DFT results

According to WC, AlB5N6 (space group No. 157) (remark: doubtful: it includes the strain energy of another functional's geometry) has a ΔE_f of -1.46 eV atom⁻¹. According to SCAN, ordered AlSb0.75P0.25 (space group No. 38) (Imm2 configuration) (remark: doubtful: it includes the strain energy of another functional's geometry) has an energy difference ΔE with respect to the P-43m ordered configuration of 9.745 meV/atom. According to HSE06@PBE, HfSnO4 (space group P2/c) (-1.2% biaxial strain in the (010) plane) has a calculated band gap of 4.97 eV. At the DFT-LDA level, Ge3SSeTe (space group No. 156) shows a V/N of 21.8 Å3/atom. According to HSE06@PBE, PbSiCl6 (space group C2) (-2.4% uniaxial strain along [100]) has a calculated band gap of 4.52 eV. At the GGA-PBE level, B2 AuZn (space group No. 221) (remark: without LO-TO splitting) shows a highest-frequency Γ mode without LO–TO splitting of 131 cm^-1. At the GGA-PBEsol level, CaAgGaSb2 (space group No. 156) (-1% biaxial strain parallel to (10-10)) shows a length of lattice vector c of 7.287 Å, a ρ_calc of 5.899 g/cc, a mean nearest-neighbour (NN) spacing of 2.795 Å, a shortest Ga nearest-neighbour distance of 2.677 Å, a largest Ga–ligand distance in the first coordination shell of 2.818 Å and a strain along the (10-10) plane normal of 1.395 %. According to PBE+U, GdRu4Sn6 (space group I-42m) has a maximum site-projected spin moment of 6.920 μB. At the GGA-PBEsol level, AuSb4 (space group No. 15) shows a Sb-site bond length averaged over the 4 nearest neighbours of 2.926 Å. At the PET-OMat-S (machine-learned potential) level, MgY2NiAu (space group Cmmm) shows a Hill-averaged shear modulus G_H of 24.52 GPa, a VRH-averaged elastic modulus E of 65.80 GPa, a VRH Poisson's ratio of 0.342, an isotropic aggregate V_P of 3.849 km s⁻¹, a transverse elastic wave velocity in the polycrystal of 1.887 km s⁻¹ and a Debye characteristic temperature from elastic data of 224.9 K. According to DFT-LDA, HfTi3Si2Ge2 (space group No. 6) (under uniaxial strain of -3.6% in the [100] direction) has an average DOS within approximately ±0.2 eV of the Fermi level of 0.297 states/eV per atom. At the GGA-PBEsol level, La2TiMnO6 (space group P4/mmm) shows a magnetization M of 0.31 μB/atom. According to WC, C40 tungsten disilicide (remark: doubtful: it includes the strain energy of another functional's geometry) has a relative energy E_rel vs. the MoSi2-type polymorph of 67.84 meV/atom. According to GGA-PBE, Pt3Zn3Sn2 (space group No. 25) (-1% biaxial strain parallel to (010)) has a V/N of 18.0 Å3/atom. According to GGA-PBEsol, CuAu-ordered In0.5Ga0.5Sb (space group No. 115) (under uniaxial strain of +2% in the [110] direction) (remark: without LO-TO splitting) has a highest-frequency Γ mode without LO–TO splitting of 198 cm^-1. At the GGA-PBEsol level, barium antimonate (space group No. 162) (-2.4% biaxial strain parallel to (11-20)) (remark: without LO-TO splitting) shows a highest-frequency Γ mode without LO–TO splitting of 660 cm^-1. At the GGA-PBEsol level, Ca3Ag3P2As (space group No. 174) (under uniaxial strain of -1% in the [1-100] direction) shows an avg. transverse strain ε_T of 0.269 %. At the GGA-PBE level, Sr3CuFe2O6 (space group No. 123) (under uniaxial strain of +2.25% in the [100] direction) shows a magnetization M of 0.56 μB/atom. At the PET-OMat-S (machine-learned potential) level, Sc2In2AlN5 (space group No. 160) shows an elastic stiffness coefficient c44 of 102.4 GPa. According to PET-OMat-S (machine-learned potential), Ba2EuSi6 (space group No. 164) has a Hill-averaged shear modulus G_H of 30.05 GPa, a VRH-averaged elastic modulus E of 75.81 GPa, an elastic stiffness coefficient c11 of 99.76 GPa, an elastic stiffness coefficient c12 of 46.91 GPa, an elastic stiffness coefficient c13 of 32.51 GPa and an elastic stiffness coefficient c33 of 67.74 GPa. At the GGA-PBE level, copper indium oxide (space group No. 99) (at 8 gigapascals) shows a cell parameter a of 3.926 Å, a length of lattice vector c of 2.984 Å, a ρ_calc of 7.594 g/cc, a mean nearest-neighbour (NN) spacing of 2.087 Å and a minimum nearest-neighbour distance for Cu of 1.963 Å. According to GGA-PBE, a free-standing 2D crystal of antimony trisulfide (both in-plane lattice constants changed by +0.8%) has a CBM effective mass of 0.23 m_e. According to GGA-PBEsol, half-Heusler titanium cobalt antimonide (at 6 gigapascals) has a V/N of 15.8 Å3/atom. At the rev-vdW-DF2 level, NiMo (space group No. 187) (keeping the NiFe lattice) shows a magnetization M of 0.00 μB/atom. According to HSE06+D3(BJ), In2GaP3 (space group No. 119) has a calculated band gap of 1.74 eV. According to GGA-PBE, PtIrSi2 (space group No. 31) (+2% biaxial strain parallel to (001)) has a calculated band gap of 0.00 eV. According to r2SCAN+rVV10, 3R-molybdenum disulfide (+2.4% uniaxial deformation along [11-20], cell otherwise fixed) has a hole effective mass (harmonic mean over directions) of 0.697 m_e, an E_strain of 6.948 meV/atom and a σ_uniaxial (tensile > 0) of 5.128 GPa. Measurements on unstrained MoS2 (2H, P63/mmc) find a hole mass of 0.8 m_e (in the basal plane, 20 K, ARPES). At the PBE+D3(BJ) level, BiSbGa2Te6 (space group No. 6) shows a ΔE_f of -0.15 eV atom⁻¹. At the GGA-PBEsol level, ScGaAl6N8 (space group No. 12) (-0.75% biaxial strain parallel to (100)) shows a CBM effective mass of 0.62 m_e. According to GGA-PBE, W2TiVO8 (space group No. 71) (remark: not the ground state) has a wavenumber of the lowest-lying optical phonon at the Brillouin zone centre (negative if imaginary) of 134.1 cm^-1. At the MACE-MPA-0 (machine-learned potential) level, MoFePt2 (space group No. 47) shows a V/N of 14.8 Å3/atom. According to GGA-PBEsol, RuNi2Si6 (space group P-3m1) (+2.4% biaxial strain in the (0001) plane, other dimensions held) (remark: doubtful) has an E_strain of 16.57 meV/atom.